DFT results

Formula, Space group, System, Theory, Remark, Result, observed
CuIr₂, I4/mcm, ε_biax = +1% in the (001) plane, PBE, -, DOS within ~0.2 eV of E_F 1.290 states/eV per atom, -
PdCoPAs, Pmm2, -, MACE-MPA-0 (machine-learned potential), doubtful: it relaxed to a cell whose proportions differ from the given one's by over 8%, average volume per atom 14.9 Å³/atom, -
TiHfN₂, P4/mmm, pressure: 2 GPa, PBEsol, -, ΔV/V_0 -0.677 %, -
AlCrW₂N₂, P4mm, ε_biax = -1.5% in the (001) plane, PBEsol, -, average volume per atom 11.1 Å³/atom, -
Zn₃CdSTe₃, Pm, -, PET-OMat-S (machine-learned potential), -, ΔE_f -0.51 eV per atom, -
Zn₂CdMgS₄, Cm, -, PBE+D3(BJ), -, average volume per atom 21.8 Å³/atom, -
NbBa₂ScO₆, P4/mmm, -, PBE, -, average volume per atom 14.3 Å³/atom, -
Mg₄GeSiO₈, P3m1, -, PBEsol, -, bulk modulus B 118 GPa, -
TaTe2, -, sheet, PBE, -, DOS within ~0.2 eV of E_F 0.730 states/eV per atom, -
Ga2AlP3, P3m1, +2.4% uniaxial strain along [1-100], GW (G0W0@PBE), -, "calculated direct gap E_g,dir 2.516 eV", -
CoTiBi₂O₆, Fm3̄m, -, r²SCAN, doubtful: it includes the strain energy of another functional's geometry, ΔE_f -1.64 eV per atom, -
Au (gold), -, ε_biax = +3% in the (001) plane, PBEsol, -, DOS within ~0.2 eV of E_F 0.295 states/eV per atom; average Fermi velocity 13.21 10⁵ m/s, -
chalcopyrite zinc silicon arsenide, -, -, PBE, -, "calculated direct gap E_g,dir 1.129 eV", "smallest direct gap 2.13 eV (chalcopyrite, 300 K, A transition, pseudodirect material)"
PbHfO3, R3m, -, WC, -, average volume per atom 14.1 Å³/atom, "PbHfO3 (Pbam): volume 14.10 Å³/atom (100 K, diffraction)"
Sn₃ZrS₄Se₄, -, 2D sheet, PBE, doubtful, ionization potential 6.04 eV, -
Li₅SbO₅, C2/m, -3% strain applied along the [001] axis, PBEsol, -, static dielectric constant κ 10.8, -
CuGaO₂ (copper gallium oxide), Cmc2₁, -, r²SCAN, doubtful, DOS within ~0.2 eV of E_F 0.092 states/eV per atom, -
Al₃P₂As, I4̄m2, -, GFN1-xTB (tight binding), -, bulk modulus B 69 GPa, -
TaIr₂VO₈, Cmm2, -, PBEsol, -, ΔE_f -1.82 eV per atom, -
CSi9, I-4, -, GFN1-xTB (tight binding), -, average volume per atom 19.3 Å³/atom, -
Ba2ZrTiO6, P4mm, -, r²SCAN0, -, "calculated direct gap E_g,dir 5.028 eV", -
PbF₂ (lead fluoride), Fm3̄m, -, PBE, doubtful, static dielectric constant κ 35.5, "static permittivity 29 (fluorite, single crystal, 298 K)"
CsCl-type LiPd, Pm-3m, -, r²SCAN, -, DOS within ~0.2 eV of E_F 0.281 states/eV per atom, -
Sn₄AsF₄Cl, Cm, ε_biax = +1% in the (010) plane, HSE06@PBE, -, calculated band gap E_g 1.00 eV, -